Simulation summary

Formula; Space group; Case; expt.; Method; Remark; Result
Ti₃MoRu₃Co; P4mm, No. 99; -; -; GGA-PBEsol; -; formation energy per atom -0.5 eV per atom
Hf₄Ru₅Zn; P4/mmm, No. 123; -; -; r2SCAN+SOC; -; average volume per atom 16 Å3/atom
Ag₆SO₆; R3̄, No. 148; -; -; HSE; -; theoretical energy band gap 1.0 eV
ordered Ga₀.₅Al₀.₅As₀.₇₅Sb₀.₂₅; R3m, No. 160; -; -; evGW0@r2SCAN; -; theoretical minimum vertical band gap 1.230 eV
MnPt₂Ni₅; Cmmm, No. 65; -; -; GGA-PBEsol; -; average volume per atom 12 Å3/atom
Mo₂RuCo; P4/mmm, No. 123; -; -; GGA-PBEsol; -; formation energy per atom 0.0 eV per atom
PdFeO₂; R3̄m, No. 166; -; -; r²SCAN; doubtful: the cell may not be fully relaxed; total magnetic moment per atom 1.1 μB/atom
GaAl3N2As2; Cm; -0.5% biaxial strain in the (010) plane; -; PET-MAD-S 1.6 (machine-learned potential); -; "strain energy per atom 0.525 meV/atom; average in-plane stress (tensile positive) -1.066 GPa"
TiSnS₂Se₂; P3̄m1, No. 164; cell parameters taken from TiPtS₂Se₂; -; r2SCAN+D3(BJ); -; "mean nearest-neighbor separation 2.514 angstrom; mean bond length between the Sn site and its 6 nearest neighbours 2.579 angstrom"
BaCo2Ge; P63/mmc; -; -; LDA; -; "D(E) averaged from about 0.2 eV below to about 0.2 eV above EF 1.416 states/eV per atom; electron spin polarization in an energy window around EF -38.74 %; largest single-site spin moment (m_max) 1.056 μB"
ordered Cd₀.₅Zn₀.₅S₀.₂₅Se₀.₇₅; P3m1, No. 156; -; -; r²SCAN; -; theoretical minimum vertical band gap 1.372 eV
CdTiO₃; Pnma, No. 62; +1.6% axial strain along [001] at fixed cross-section; unstrained CdTiO3 (Pnma): band gap = 2.8 eV (powder, diffuse reflectance); evGW0@r2SCAN; -; "theoretical minimum vertical band gap 3.795 eV; median optical excitation energy 6.973 eV"
Sr₂PtCoSi₂; P4̄m2, No. 115; -; -; GGA-PBEsol; -; D(E) averaged from about 0.2 eV below to about 0.2 eV above EF 0.498 states/eV per atom
LaH₃; P6₃/mmc, No. 194; -; -; HSE; -; average volume per atom 12 Å3/atom
C20H28Cl2O4; P21/c; -; -; r2SCAN+D3(BJ); -; average volume per atom 9 Å3/atom
ZnGaNO; Pca2₁, No. 29; -; -; r²SCAN; -; "E_onset (α = 10 μm⁻¹) 3.510 eV; optical constant n at 193 nm 2.421; extinction coefficient κ (λ = 193 nm) 0.784"